First-principles data

Ni2In [Pnma], +1.5% uniaxial deformation along [001] by r2SCAN meta-GGA => volume 13.6 Å³/atom; vs observed: unstrained Ni2In (P63/mmc): volume 12.97 Å³/atom (diffraction)
MnP-type WP [Pnma] by TPSS => volume 14.4 Å³/atom; vs observed: volume 14.39 Å³/atom (diffraction)